marcasite-type CuSe$_{2}$ was studied in MACE-MPA-0 (machine-learned potential) (remark: doubtful: it relaxed to a cell whose proportions differ from the given one's by over 8%), where its mean atomic volume equals 20.9 Å^3/atom. Measurements on it find a volume of 19.43 Å³/atom (diffraction). Cd2SnSiO6 (R3) was studied in MACE-MPA-0 (machine-learned potential), where its mean atomic volume equals 11.8 Å^3/atom. Within GFN1-xTB (tight binding), AlScGa$_{2}$In$_{4}$N$_{8}$ (C2) is found to have a mean atomic volume of 13.6 Å^3/atom. 2-MnP4 (P-1) was studied in DFT (PBE), where its mean atomic volume equals 14.6 Å^3/atom. In experiments on MnP4 (P-1), the volume is 14.61 Å³/atom (diffraction). Within r2SCAN+D3(BJ), CdCl$_{2}$ (P-4m2) is found to have a mean atomic volume of 28.0 Å^3/atom. In experiments on CdCl2 (R-3m), the volume is 24.94 Å³/atom (diffraction). Within DFT (PBEsol), TaTe4 (P4/mcc) is found to have a mean atomic volume of 28.5 Å^3/atom. In experiments on TaTe4 (P4cc), the volume is 28.89 Å³/atom (diffraction). ordered GeS$_{0.5}$Se$_{0.5}$ (Pmc2$_{1}$) was studied in rev-vdW-DF2, where its mean atomic volume equals 22.3 Å^3/atom. Within DFT (r2SCAN), ordered In$_{0.75}$Ga$_{0.25}$Te (I-42m) is found to have a mean atomic volume of 32.2 Å^3/atom. Within PET-OMAD-S (machine-learned potential), Hf2ScN3 (Immm) is found to have a mean atomic volume of 11.3 Å^3/atom. Within DFT (r2SCAN), Th$_{3}$YN$_{4}$ (Pm-3m) is found to have a mean atomic volume of 16.7 Å^3/atom. Within DFT (LDA), B33 NiTi (Cmcm) is found to have a mean atomic volume of 12.9 Å^3/atom. Experiment gives NiTi (P21/m) a volume of 13.70 Å³/atom (diffraction). SnSi3 (I-42d) was studied in vdW-DF-cx, where its mean atomic volume equals 18.8 Å^3/atom. Within DFT (LDA), AlBP$_{2}$ (P-4m2) is found to have a mean atomic volume of 15.4 Å^3/atom. Bi2As2Se3Te3 (Cm) was studied in PBE+D3(BJ), where its mean atomic volume equals 27.5 Å^3/atom. Pd$_{3}$Ru (Pm-3m) was studied in PET-OMAD-S (machine-learned potential), where its mean atomic volume equals 14.2 Å^3/atom. normal spinel SnMg$_{2}$O$_{4}$ (Fd-3m) was studied in DFT (PBE), where its mean atomic volume equals 11.6 Å^3/atom. TiN (P-6m2) was studied in SevenNet-0 (machine-learned potential), where its mean atomic volume equals 9.9 Å^3/atom. Measurements on TiN (Fm-3m) find a volume of 9.49 Å³/atom (diffraction). Within SevenNet-0 (machine-learned potential), C40 TaSi2 (P6222) is found to have a mean atomic volume of 14.7 Å^3/atom. As measured, it has a volume of 14.47 Å³/atom (diffraction). Within DFT (PBE), MoTiN (I-4m2) is found to have a mean atomic volume of 12.1 Å^3/atom. InLuO$_{3}$ (C2/m) was studied in MACE-MPA-0 (machine-learned potential), where its mean atomic volume equals 13.9 Å^3/atom. Within PET-OMAD-S (machine-learned potential), ordered GaP$_{0.5}$Sb$_{0.5}$ (R3m) is found to have a mean atomic volume of 24.1 Å^3/atom. Within DFT (PBEsol), Ga$_{2}$InAs$_{3}$ (Imm2) is found to have a mean atomic volume of 24.6 Å^3/atom. TiSnGe4O12 (C2) was studied in rigid-ion Morse (force field), where its mean atomic volume equals 13.3 Å^3/atom. ZnIn2Te2Se2 (Fmm2) was studied in DFT (PBEsol), where its mean atomic volume equals 29.9 Å^3/atom. Y4O3S3 (Pm) was studied in MACE-MPA-0 (machine-learned potential), where its mean atomic volume equals 19.8 Å^3/atom. Within DFT (PBE), TaB$_{2}$ (Cmmm) is found to have a mean atomic volume of 9.2 Å^3/atom. Experimentally, TaB2 (P6/mmm) has a volume of 8.93 Å³/atom (diffraction). ordered Hg$_{0.5}$Zn$_{0.5}$Se (R3m) was studied in DFT (PBE), where its mean atomic volume equals 27.0 Å^3/atom. Within DFT (r2SCAN), In2Ga2AsPSb2 (Cm) is found to have a mean atomic volume of 28.0 Å^3/atom. CoFe (R-3m) was studied in EAM (force field), where its mean atomic volume equals 11.4 Å^3/atom. As measured, CoFe (Pm-3m) has a volume of 11.66 Å³/atom (diffraction). ScSbSeTe$_{2}$ (R3m) was studied in rVV10, where its mean atomic volume equals 30.3 Å^3/atom. Within DFT (PBEsol), Ge3N4 (I-43d) is found to have a mean atomic volume of 11.3 Å^3/atom. NiFe$_{3}$ (Cmmm) was studied in PET-OMat-S (machine-learned potential), where its mean atomic volume equals 11.4 Å^3/atom.